With evGW0@r²SCAN, we obtain for BaYLiTe3 (P21/m) (on the lattice of BaYLiSe3) a computed bandgap energy of 1.12 eV.
Calculations on orthorhombic Ba2LaAcO4Cl2 (Amm2, No. 38) with B3LYP yield a computed bandgap energy of 4.82 eV.
With DFT-r2SCAN, we obtain for fluorite-type cobalt disilicide (Fm-3m, No. 225) a computed bandgap energy of 0.00 eV.
Calculations on TaZnGa2 (P4/mmm) (on the lattice of TaZnAl2) with DFT-HSE06 yield a computed bandgap energy of 0.00 eV.
Calculations on monoclinic FeAsP (P2/m, No. 10) with SCAN+rVV10 yield a computed bandgap energy of 0.40 eV.
Calculations on orthorhombic V2Pd2GeSi (Pmc2_1, No. 26) with DFT-HSE06 yield a computed bandgap energy of 0.00 eV.
With DFT-HSE06, we obtain for rhombohedral MgO (magnesium oxide) (R3m, No. 160) a computed bandgap energy of 5.25 eV. As measured, MgO (Fm-3m) has a band gap of 7.8 eV.
With r²SCAN+D3(BJ), we obtain for trigonal Pt5S8Se2 (P-3m1, No. 164) (at 1 GPa) a computed bandgap energy of 0.29 eV.